First-principles data

Formula & Space group & Case & Theory & Remark & Result & experiment \\
\hline
benitoite-type BaSi₄O₉ & - & - & HSE & - & calculated largest gap near EF 6.216 eV; calculated HOMO-LUMO energy gap ΔEHL 6.216 eV & - \\
rhombohedral cadmium zinc tin oxide (CdZn₃Sn₂O₈) & R3̄m, no. 166 & neutral Cd on the Sn site, 28-atom cell & DD-PBE0 & doubtful & calculated largest gap near EF 1.089 eV & - \\
monoclinic SrAsH & P2₁/m, no. 11 & neutral missing As atom, 48-atom cell & HSE & - & calculated largest gap near EF 1.394 eV; calculated HOMO-LUMO energy gap ΔEHL 0.000 eV & - \\
triclinic potassium silver cadmium selenide (KAgCdSe₂) & P1̄, no. 2 & Bi-for-Se substitution, 1 in 12 & r²SCAN & - & calculated largest gap near EF 0.963 eV; calculated HOMO-LUMO energy gap ΔEHL 0.382 eV & - \\
InGaP2 & R-3m & Cd substituting for In, 1 in 8 & HSE & - & calculated largest gap near EF 0.420 eV; calculated HOMO-LUMO energy gap ΔEHL 0.000 eV & undoped Ga0.5In0.5P (alloy, F-43m): band gap = 1.98 eV \\
chalcopyrite CdSiAs2 & I-42d & W substituting for Cd, 1 in 8 & GGA-PBEsol & - & calculated largest gap near EF 0.386 eV; calculated HOMO-LUMO energy gap ΔEHL 0.108 eV & undoped CdSiAs2 (chalcopyrite, I-42d): band gap = 1.6 eV (298 K) \\
hexagonal zinc telluride (ZnTe) & P6₄22, no. 181 & - & PBEsol+SOC & - & calculated largest gap near EF 0.228 eV; calculated HOMO-LUMO energy gap ΔEHL 0.228 eV & ZnTe (zinc blende, F-43m): band gap = 2.25 eV \\
W3MoS3Se5 & P3m1 & neutral S vacancy (site 2 of 3), 36-atom cell & r2SCAN+D3(BJ) & - & calculated largest gap near EF 0.232 eV; calculated HOMO-LUMO energy gap ΔEHL 0.099 eV & - \\
γ-Ni₂SiO₄ & - & Ir-for-Si substitution, 1 in 4 & r²SCAN & - & calculated largest gap near EF 0.390 eV; calculated HOMO-LUMO energy gap ΔEHL 0.390 eV & - \\
monoclinic potassium lithium hafnium selenide (K₂Li₂HfSe₄) & C2/m, no. 12 & neutral missing Li atom, 27-atom cell & r²SCAN & - & calculated largest gap near EF 1.403 eV; calculated HOMO-LUMO energy gap ΔEHL 0.000 eV & - \\
powellite (CaMoO₄) & - & Co-for-Ca substitution, 25% Co & B1WC & - & calculated largest gap near EF 3.764 eV; calculated HOMO-LUMO energy gap ΔEHL 3.764 eV; total spin magnetic moment of the cell 3 Bohr magnetons; maximum atom-resolved spin moment 2.705 Bohr magnetons & undoped CaMoO4 (I41/a): band gap = 3.87 eV (powder, optical band gap) \\
K2NiF4-type Ba₂ZrO₄ & - & Ta-for-Ba substitution, 1 in 10 & HSE & - & calculated largest gap near EF 4.199 eV; calculated HOMO-LUMO energy gap ΔEHL 0.000 eV; total spin magnetic moment of the cell 3 Bohr magnetons; maximum atom-resolved spin moment 0.170 Bohr magnetons & - \\
2H-BaNiO₃ & - & Mg-for-Ni substitution, 1 in 6 & SOGGA & - & calculated largest gap near EF 1.079 eV; calculated HOMO-LUMO energy gap ΔEHL 0.000 eV & - \\
orthorhombic tantalum oxide (Ta₂O₅) & Cmmm, no. 65 & Ag-for-Ta substitution, 1 in 8 & r²SCAN & - & calculated largest gap near EF 1.495 eV; calculated HOMO-LUMO energy gap ΔEHL 0.000 eV & undoped Ta2O5 (phase not stated): band gap = 4.0 eV \\
CaTi2O4-type MgAl₂O₄ & - & Bi-for-Mg substitution, 1 in 10 & HSE & - & calculated largest gap near EF 5.237 eV; calculated HOMO-LUMO energy gap ΔEHL 0.000 eV & - \\
monoclinic barium yttrium fluoride (BaYF₅) & C2/c, no. 15 & - & PBE0 & - & calculated largest gap near EF 10.34 eV; calculated HOMO-LUMO energy gap ΔEHL 10.34 eV & - \\
triclinic Fe₆Nb₆SO₂₃ & P1, no. 1 & - & r²SCAN & not the ground state & calculated largest gap near EF 0.723 eV; calculated HOMO-LUMO energy gap ΔEHL 0.212 eV & - \\
antifluorite Li₂O & - & Re-for-Li substitution, 2.5% Re & HSE & - & calculated largest gap near EF 1.853 eV; calculated HOMO-LUMO energy gap ΔEHL 1.853 eV; total spin magnetic moment of the cell 2 Bohr magnetons; maximum atom-resolved spin moment 0.985 Bohr magnetons & undoped Li2O (Fm-3m): optical gap = 6.6 eV (optical absorption) \\
rhombohedral ThCdNAs & R3̄m, no. 166 & C-for-N substitution, 1 in 8 & GGA-PBEsol & - & calculated largest gap near EF 0.441 eV; calculated HOMO-LUMO energy gap ΔEHL 0.000 eV & - \\
Bi2Si3O9 & P63/m & K substituting for Bi, 1 in 4 & HSE & - & calculated largest gap near EF 2.337 eV; calculated HOMO-LUMO energy gap ΔEHL 2.224 eV & - \\
hexagonal-diamond Ge & P6₃/mmc, no. 194 & Fe on a lattice site, 1 in 48 & HSE & - & calculated largest gap near EF 0.819 eV; calculated HOMO-LUMO energy gap ΔEHL 0.819 eV & - \\
fergusonite LuNbO4 & C2/c & S substituting for O (3-fold site), 1 in 16 & HISS & - & calculated largest gap near EF 4.478 eV; calculated HOMO-LUMO energy gap ΔEHL 4.478 eV & - \\
wurtzite-stannite Cu₂ZnGeS₄ & - & As-for-S substitution (site 1 of 3), 1 in 16 & SOGGA11 & - & calculated largest gap near EF 0.417 eV; calculated HOMO-LUMO energy gap ΔEHL 0.000 eV & undoped Cu2ZnGeS4 (orthorhombic, Pmn21): band gap = 2.0 eV \\
GaN & P42/mnm & neutral Ga vacancy, 32-atom cell & r2SCAN+rVV10 & - & calculated largest gap near EF 1.255 eV; calculated HOMO-LUMO energy gap ΔEHL 0.320 eV & undoped GaN (hexagonal): band gap = 3.4 eV (298 K, direct, approximate) \\
Ti4Pt4Ge3Si & R3m & - & r2SCANh & - & calculated largest gap near EF 1.640 eV; calculated HOMO-LUMO energy gap ΔEHL 1.640 eV & - \\
monoclinic barium hafnium sulfide (Ba₂HfS₄) & P2₁/m, no. 11 & As-for-S substitution (site 1 of 3), 1 in 16 & HSE & - & calculated largest gap near EF 1.480 eV; calculated HOMO-LUMO energy gap ΔEHL 1.193 eV; total spin magnetic moment of the cell 1 Bohr magnetons; maximum atom-resolved spin moment 0.447 Bohr magnetons & - \\
rhombohedral bismuth aluminum fluoride (BiAlF₆) & R3̄, no. 148 & Ge-for-Bi substitution, 1 in 4 & HSE & - & calculated largest gap near EF 2.960 eV; calculated HOMO-LUMO energy gap ΔEHL 1.849 eV; total spin magnetic moment of the cell 1 Bohr magnetons; maximum atom-resolved spin moment 0.357 Bohr magnetons & - \\
rhombohedral gallium aluminum phosphide (Ga₅Al₂P₇) & R3m, no. 160 & neutral missing P atom (site 3 of 7), 42-atom cell & GGA-PBEsol & doubtful: the moment doesn't fit the electron count, so bands are partly filled on this k-mesh & calculated largest gap near EF 0.552 eV; calculated HOMO-LUMO energy gap ΔEHL 0.000 eV & - \\
rhombohedral indium gallium aluminum nitride (InGa₂Al₄N₇) & R3m, no. 160 & neutral missing N atom (site 4 of 7), 42-atom cell & r²SCAN & - & calculated largest gap near EF 0.902 eV; calculated HOMO-LUMO energy gap ΔEHL 0.220 eV & - \\
orthorhombic silver oxide (Ag₂O₃) & Fdd2, no. 43 & - & DD-PBE0 & - & calculated largest gap near EF 1.345 eV; calculated HOMO-LUMO energy gap ΔEHL 1.345 eV & - \\
cristobalite-type GeO₂ & P4₁2₁2, no. 92 & Cd-for-Ge substitution, 12.5% Cd & r2SCANh & - & calculated largest gap near EF 3.006 eV; calculated HOMO-LUMO energy gap ΔEHL 1.041 eV; total spin magnetic moment of the cell 2 Bohr magnetons; maximum atom-resolved spin moment 0.465 Bohr magnetons & undoped GeO2 (rutile, P42/mnm): band gap = 4.68 eV (10 K, optical absorption) \\
Ga5Al3N8 & R3m & Eu substituting for Al (site 2 of 3), 16.7% Eu & r²SCAN & - & calculated largest gap near EF 1.836 eV; calculated HOMO-LUMO energy gap ΔEHL 0.000 eV & - \\